Compound & Space group & System & Method & Remark & Highest optical phonon frequency at Γ [cm^-1] & expt. \\
\hline
ordered ZnS$_{0.5}$Te$_{0.5}$ & R3m, no. 160 & -0.8% (0001) biaxial strain & PBE+D3 & without LO-TO splitting & 301 & - \\
scandium yttrium aluminum nitride (Sc$_4$YAlN$_6$) & C2, no. 5 & - & PET-OMAD-S (machine-learned potential) & without LO-TO splitting & 662 & - \\
YLuO3 & P3m1 & -3% biaxial strain in the (0001) plane & PBE & without LO-TO splitting & 539 & - \\
LaPd2Ga3 & P6/mmm & - & PBEsol & without LO-TO splitting & 246 & - \\
ordered In$_{0.25}$Ga$_{0.25}$Al$_{0.5}$N & P-42m, #111 & - & PBE & without LO-TO splitting & 653 & - \\
Li6S2ClI & P4/mmm & - & PBE+D3(BJ) & without LO-TO splitting & 655 & - \\
HfNbO4 & I41/amd & - & SevenNet-0 (machine-learned potential) & without LO-TO splitting & 591 & - \\
AlP & P63mc & at 10 GPa & r2SCAN+D4 & without LO-TO splitting & 493 & - \\
ruthenium germanide (RuGe) & Pm-3m, no. 221 & ε_[001] = -2.4%, uniaxial & PET-OMat-S (machine-learned potential) & without LO-TO splitting & 167 & - \\
tetragonal WSi$_2$ & I4/mmm, no. 139 & -1.5% (100) biaxial strain & revPBE & without LO-TO splitting & 466 & WSi2 (I4/mmm): highest zone-centre phonon = 450 cm⁻¹ (film, Raman scattering) \\
rhombohedral GeSe & - & -1% (0001) biaxial strain & PBEsol & without LO-TO splitting & 124 & unstrained GeSe (gamma, hexagonal layered, P63mc): highest zone-centre phonon = 269 cm⁻¹ (Raman spectroscopy) \\
rutile-type ZrO$_2$ & - & - & PET-OMat-S (machine-learned potential) & without LO-TO splitting & 745 & ZrO2 (monoclinic, P21/c): highest zone-centre phonon = 757 cm⁻¹ (highest Raman-active mode, Raman spectroscopy) \\
hcp Ir & - & -2% (0001) biaxial strain & PBEsol & without LO-TO splitting & 201 & - \\
CsCl-type ScAl & - & - & PBEsol & without LO-TO splitting & 291 & - \\
Pb3HfTi2O9 & Cmmm & - & MACE-MPA-0+D3(BJ) (machine-learned potential) & without LO-TO splitting & 814 & - \\
Pd$_2$Pt$_6$GeSi$_7$ & Pm, no. 6 & - & PET-OMat-S (machine-learned potential) & without LO-TO splitting & 401 & - \\
NbGa$_3$ intermetallic & I4/mmm, no. 139 & at 15 GPa & r²SCAN & without LO-TO splitting & 290 & - \\
Ga2CS & P3m1 & +3% biaxial strain in the (0001) plane, other dimensions held & PBE & without LO-TO splitting & 605 & - \\
MoSe2 & - & sheet, +2% biaxial strain in its plane & GFN1-xTB (tight binding) & without LO-TO splitting & 294 & - \\
BaCd2CSe & P3m1 & - & PET-MAD-S 1.6+D3(BJ) (machine-learned potential) & without LO-TO splitting & 438 & - \\
In$_2$AlN$_2$As & P3m1, no. 156 & - & PBEsol & without LO-TO splitting & 593 & - \\
LiAuO & I4/mmm & on the lattice of LiAgO & MACE-MPA-0+D3(BJ) (machine-learned potential) & without LO-TO splitting & 730 & - \\
InAlAsSb & R3m, no. 160 & -2.4% (0001) biaxial strain & PET-OMAD-S (machine-learned potential) & without LO-TO splitting & 347 & - \\
lanthanum ruthenium silicide (LaRuSi) & P4/nmm, no. 129 & -1.5% (001) biaxial strain & PBEsol & without LO-TO splitting & 377 & - \\
TaWAl2N4 & P3m1 & - & PET-MAD-S 1.6 (machine-learned potential) & without LO-TO splitting & 844 & - \\
Fe3CoPd8 & P2/m & - & EAM (force field) & without LO-TO splitting & 237 & - \\
MgLi$_2$ intermetallic & Fd-3m, no. 227 & - & r²SCAN & without LO-TO splitting & 501 & - \\
cuprite (Cu$_2$O) & - & +0.8% (110) biaxial strain & PET-MAD-S 1.6 (machine-learned potential) & without LO-TO splitting & 662 & unstrained Cu2O (cuprite, Pn-3m): highest zone-centre phonon = 605 cm⁻¹ (single crystal, infrared reflectance with Kramers-Kronig transformation) \\
Na5Cl4Br & R-3m & -2.25% biaxial strain in the (0001) plane, other dimensions held & PBEsol & without LO-TO splitting & 258 & - \\
TlAlSSe & R3m & +2.25% biaxial strain in the (0001) plane & PET-OMat-S (machine-learned potential) & without LO-TO splitting & 331 & - \\
antifluorite Rb2S & Fm-3m & - & r²SCAN & without LO-TO splitting & 148 & - \\
ordered Mg$_{0.5}$Zn$_{0.5}$O & R-3m, no. 166 & +0.8% (0001) biaxial strain & PBEsol & without LO-TO splitting & 527 & - \\